compound; space group; system; functional; remark; volume [Å3/atom]; experimental value
HfZr2Nb2O10; R-3m; +2% biaxial strain in the (0001) plane; SevenNet-0 (machine-learned potential); -; 11; -
Cd2Sn3MgO6; P4mm; -; SevenNet-l3i5+D3(BJ) (machine-learned potential); -; 16; -
GeSiO4; Cmmm; under 2 GPa pressure; SevenNet-l3i5 (machine-learned potential); -; 9; -
Au3Gd3As4; I-43d; -; PBE+U; -; 22; -
NiMn3Li4O8; R-3m; -; DFT-PBEsol; not the ground state; 8; -
LiNb2AgO6; R32; -1% uniaxial strain along [0001]; DFT-PBE; -; 12; -
β-SnF2; P212121; -; DFT-PBEsol; -; 17; volume = 18.11 Å³/atom (diffraction)
Ga2Mg2O5; P2_1/m; -; SevenNet-l3i5+D3(BJ) (machine-learned potential); -; 12; -
P; Cmce; +0.8% isotropic strain within the (010) plane; PBE+D3(BJ); -; 18; unstrained P (Cmce): volume = 19.03 Å³/atom (293 K, diffraction)
SC16 GaAs; Pa-3; -; DFT-PBEsol; -; 21; GaAs (F-43m): volume = 22.59 Å³/atom (diffraction)
Zr3Hf2O10; R-3m; -; SevenNet-0+D3(BJ) (machine-learned potential); -; 11; -
cubic LaAlO3; Pm-3m; at 2 GPa; DFT-PBEsol; -; 11; LaAlO3 (Pm-3m) at ambient pressure: volume = 11.08 Å³/atom (diffraction)
Ga2InN3; I-4m2; -1% isotropic strain within the (001) plane; CHGNet 0.3.0 (machine-learned potential); -; 13; -
ZnCd4Te5; Imm2; -1.5% isotropic strain within the (001) plane; CHGNet 0.3.0+D3(BJ) (machine-learned potential); -; 33; -
Ta2Se3; P2_1/m; -; DFT-r2SCAN; -; 20; -
MnZnSeS; P3m1; -; DFT-PBE; -; 23; -
2H-SiC; -; initially wurtzite; vdW-DF-C09; -; 11; volume = 10.34 Å³/atom (diffraction)
ScH2F; P4/mmm; -; DFT-PBEsol; -; 15; -
Zr3CN; R3c; +3% isotropic strain within the (0001) plane; PET-OMat-S (machine-learned potential); -; 16; -
Ti2Sc2O7; C2/m; +1.5% isotropic strain within the (010) plane; DFT-PBEsol; -; 13; -
AlInSb2; I-42d; +2% isotropic strain within the (001) plane; PET-MAD-S 1.6+D3(BJ) (machine-learned potential); -; 32; -
FeBi2LaO6; R3; under 10 GPa pressure; DFT-PBEsol; -; 13; -
TiSiO4; P63mc; -; DFT-PBEsol; -; 21; -
ZrN; P6_3/mmc; -; DFT-PBE; -; 12; ZrN (Fm-3m): volume = 11.99 Å³/atom (diffraction)